crystal, symmetry, case, method, remark, result, expt.
(11-20) rhombohedral ordered Cd0.5Hg0.5Te surface, "R3m, no. 160", 4.7 Å thick film, rSCAN, -, electron affinity χ 3.68 eV, -
cubic MgZnAl4O8, "F-43m, no. 216", "neutral Al vacancy (V_Al), calculated in a cell of 28 atoms", PBE+D3(BJ), -, net μ_spin per cell 3 μB; maximum local spin moment 0.443 μB, -
rhombohedral BeCdSSe, "R3m, no. 160", "Sb-for-S substitution (Sb_S), 1 of 7 replaced", TPSS, -, theoretical largest energy gap near the Fermi level 1.365 eV; theoretical gap between the highest occupied and lowest unoccupied levels 0.000 eV, -
rhombohedral Si2CGe, "R3m, no. 160", "neutral C vacancy (V_C), 28-atom simulation cell, with respect to the elemental phases", DFT (LDA), doubtful, formation energy E_f -2.57 eV, -
(11-20) trigonal GeSi5 surface, "P3m1, no. 156", H-capped slab of thickness 5.9 Å, DFT-PBE, -, "distance between the slab's top and bottom atomic planes, not counting H 3.923 angstrom; minimum interatomic distance excluding H atoms 2.352 angstrom", -
FeCoMnNi, P4mm, "(110) surface, 4.1 Å film", DFT-PBE, -, specific surface energy 1.97 J m⁻², -
demicheleite-(Cl) (BiSCl), Pnma, "Pb substituting for Bi, 1 in 8", PBEsol+D3(BJ), -, theoretical largest energy gap near the Fermi level 1.655 eV; theoretical gap between the highest occupied and lowest unoccupied levels 0.000 eV, undoped BiSCl (Pnma): band gap = 1.9 eV (powder)
rhombohedral GeBi2Te4, "R3m, no. 160", "2D sheet, layer number N = 1", r2SCAN+SOC, -, theoretical VBM–CBM gap 0.00 eV, bulk GeBi2Te4 (R-3m): band gap = 0.2 eV (0 K)